Computed values

| crystal | space group | method | atomic volume [Å3/atom] | expt. |
|---|---|---|---|---|
| Pb7ZnTi8O24 | Pm-3m | hybrid DFT (HSE06) | 11.9 | - |
| Cd2SnSiAs4 | I-4 | HSEsol | 25.3 | - |
| CaTm2Te4 | P2/m | r²SCANh | 33.9 | - |
| TbCl2F | C2/c | rev-vdW-DF2 | 20.6 | - |
| RuIr2Si2 | P-6m2 | DFT (r2SCAN) | 14.8 | - |
| TeSeO4 | Ima2 | r²SCANh | 15.7 | TeSeO4 (P1): volume = 15.14 Å³/atom (diffraction) |
| Rb2Te3O7 | P-1 | DFT (r2SCAN) | 19.4 | - |
| ZnSiO3 (zinc metasilicate) | Ibam | hybrid DFT (HSE06) | 14.0 | ZnSiO3 (C2/c): volume = 11.05 Å³/atom (diffraction) |
| Sc5ZrN4 | C2/m | DFT (r2SCAN) | 14.1 | - |
| UTaC2 | R-3m | DFT (PBEsol) | 12.5 | - |
| K2BeO2 | P21/c | DFT (r2SCAN) | 15.9 | - |
| Dy2O2(CO3) | Cmcm | DFT (r2SCAN) | 12.0 | - |
| Sr3Ge2O7 | I4/mmm | DFT (r2SCAN) | 12.1 | - |
| KScO2 | R-3m | DFT (r2SCAN) | 13.7 | - |
| pyrochlore lanthanum hafnate | - | DFT (r2SCAN) | 14.2 | - |
| Li7W5O16 | P-1 | r²SCAN+U | 11.0 | - |